Computed values

1. W2MoGeSi5 (Cm), neutral V_Si defect (next to 1 Ge, 1 Mo, 4 Si and 4 W), 27-site supercell: GGA-PBEsol D(E) averaged from about 0.4 eV below to about 0.4 eV above EF 0.362 states/eV per atom
2. A15 triniobium aluminide (Pm-3n): GGA-PBE (remark: doubtful: the average over energy may be far from the value at the Fermi level itself, and can even change the other way) D(E) averaged from about 0.4 eV below to about 0.4 eV above EF 1.305 states/eV per atom
3. Hf4CN3 (R-3m), B_N defect (site 1 of 2), x_B = 16.7%: optB88-vdW D(E) averaged from about 0.4 eV below to about 0.4 eV above EF 0.283 states/eV per atom
4. FeNiB (Amm2), Cu substituting for Ni (site 2 of 3), 1 in 8: r2SCAN meta-GGA D(E) averaged from about 0.4 eV below to about 0.4 eV above EF 0.558 states/eV per atom, DOS spin polarization near EF -51.28 %, total spin magnetic moment of the cell 20.59 μ_B, maximum local spin moment 2.578 μ_B
5. Mo3ReS8 (molybdenum rhenium sulfide) (Pmm2): r2SCAN meta-GGA (remark: doubtful: the average over energy may be far from the value at the Fermi level itself, and can even change the other way) D(E) averaged from about 0.4 eV below to about 0.4 eV above EF 0.229 states/eV per atom
6. MgW (Cmmm), neutral Mg vacancy, under -1.5% of biaxial strain in the (001) plane, 36-atom cell: GGA-PBEsol D(E) averaged from about 0.4 eV below to about 0.4 eV above EF 0.628 states/eV per atom
7. WCo2Ni2Si7 (tungsten cobalt nickel silicide) (R3m), Ga_Si defect (next to 1 Co, 3 Ni, 3 Si and 3 W), x_Ga = 14.3%: DFT-LDA D(E) averaged from about 0.4 eV below to about 0.4 eV above EF 0.282 states/eV per atom
8. SrPd2As2 (P4/mmm), In substituting for Pd, 8.33% In: GGA-PBE D(E) averaged from about 0.4 eV below to about 0.4 eV above EF 0.364 states/eV per atom
9. Ti2TaNbB8 (titanium tantalum niobium boride) (Pmmm): GGA-PBEsol D(E) averaged from about 0.4 eV below to about 0.4 eV above EF 0.248 states/eV per atom
10. PbSi4CGe4 (Imm2), Sb_Ge defect (site 1 of 4), x_Sb = 12.5%: GGA-PBE D(E) averaged from about 0.4 eV below to about 0.4 eV above EF 0.196 states/eV per atom
11. WTiMo2Te8 (tungsten titanium molybdenum telluride) (Cm), neutral V_Mo defect, 24-site supercell: optB88-vdW D(E) averaged from about 0.4 eV below to about 0.4 eV above EF 0.630 states/eV per atom
12. intermetallic Na2HgSn (F-43m), Al_Hg defect, 1-in-8 replacement: PBE+D3(BJ) D(E) averaged from about 0.4 eV below to about 0.4 eV above EF 0.234 states/eV per atom
13. fcc nickel, Pd_Ni defect, 1-in-27 replacement: GGA-PBE D(E) averaged from about 0.4 eV below to about 0.4 eV above EF 1.532 states/eV per atom, DOS spin polarization near EF -68.95 %, total spin magnetic moment of the cell 17.25 μ_B, maximum local spin moment 0.671 μ_B
14. L12 AlCu3: GGA-PBE (remark: doubtful) D(E) averaged from about 0.4 eV below to about 0.4 eV above EF 0.304 states/eV per atom
15. NiMg (Pm-3m), Au substituting for Ni, 1 in 16: WC D(E) averaged from about 0.4 eV below to about 0.4 eV above EF 0.493 states/eV per atom
16. Ta2WMoP4 (tantalum tungsten molybdenum phosphide) (Amm2), neutral V_P defect (next to 1 Mo, 4 Ta and 1 W), 24-site supercell: r2SCAN+D3(BJ)-ATM D(E) averaged from about 0.4 eV below to about 0.4 eV above EF 0.429 states/eV per atom
17. La3ZnO4 (lanthanum zinc oxide) (P-43m): r2SCAN meta-GGA (remark: doubtful) D(E) averaged from about 0.4 eV below to about 0.4 eV above EF 0.497 states/eV per atom
18. intermetallic TaTiAl6 (P-6m2): GGA-PBEsol D(E) averaged from about 0.4 eV below to about 0.4 eV above EF 0.561 states/eV per atom
19. intermetallic Ta3Nb (Fm-3m), W_Ta defect (next to 4 Nb and 4 Ta), 1-in-24 replacement: optB88-vdW D(E) averaged from about 0.4 eV below to about 0.4 eV above EF 1.290 states/eV per atom
20. Ti3TaSi8 (titanium tantalum silicide) (Cm): r2SCAN meta-GGA D(E) averaged from about 0.4 eV below to about 0.4 eV above EF 0.303 states/eV per atom
21. rock-salt YP (Fm-3m), Ba substituting for Y, 1 in 16: GGA-PBE D(E) averaged from about 0.4 eV below to about 0.4 eV above EF 0.166 states/eV per atom
22. W3MoSi8 (tungsten molybdenum silicide) (P2/m), Hf_W defect (site 1 of 2), 1-in-6 replacement: r2SCAN meta-GGA D(E) averaged from about 0.4 eV below to about 0.4 eV above EF 0.214 states/eV per atom
23. Nb4NiSi (niobium nickel silicide) (P4/mcc): BLYP D(E) averaged from about 0.4 eV below to about 0.4 eV above EF 0.964 states/eV per atom
24. Mg2PtSi (magnesium platinum silicide) (P63/mmc), neutral Pt_Si defect, 32-site supercell: DFT-LDA D(E) averaged from about 0.4 eV below to about 0.4 eV above EF 0.207 states/eV per atom
25. Hf2ZrSe4Te2 (C2/m), Sb_Se defect (next to 2 Hf and 1 Zr), x_Sb = 25%: LAK D(E) averaged from about 0.4 eV below to about 0.4 eV above EF 0.283 states/eV per atom
26. Si2GeC (P-4m2): WC D(E) averaged from about 0.4 eV below to about 0.4 eV above EF 0.191 states/eV per atom
27. Ni3Fe (Cmmm): GGA-PBEsol D(E) averaged from about 0.4 eV below to about 0.4 eV above EF 1.074 states/eV per atom, DOS spin polarization near EF -59.44 %, maximum local spin moment 2.634 μ_B [experiment: Ni3Fe (Pm-3m): ordered moment 2.97 μB (for Fe, neutron diffraction)]
28. Y2PtZn (P4/mmm): GGA-PBEsol D(E) averaged from about 0.4 eV below to about 0.4 eV above EF 0.617 states/eV per atom
29. intermetallic FeCo3PtNi3 (Pmm2), Ir_Co defect (site 2 of 2), x_Ir = 16.7%: GGA-PBEsol D(E) averaged from about 0.4 eV below to about 0.4 eV above EF 1.218 states/eV per atom, DOS spin polarization near EF -39.79 %, total spin magnetic moment of the cell 18.36 μ_B, maximum local spin moment 2.721 μ_B
30. Ga4AlN3P2 (Cm), C_N defect (next to 3 Al and 1 Ga), 1-in-9 replacement: GGA-PBEsol D(E) averaged from about 0.4 eV below to about 0.4 eV above EF 0.069 states/eV per atom
31. Pt6GeSi5 (Pm): DFT-LDA D(E) averaged from about 0.4 eV below to about 0.4 eV above EF 0.195 states/eV per atom
32. CsCl-type AuZn, In_Au defect, x_In = 25%: GGA-PBE D(E) averaged from about 0.4 eV below to about 0.4 eV above EF 0.281 states/eV per atom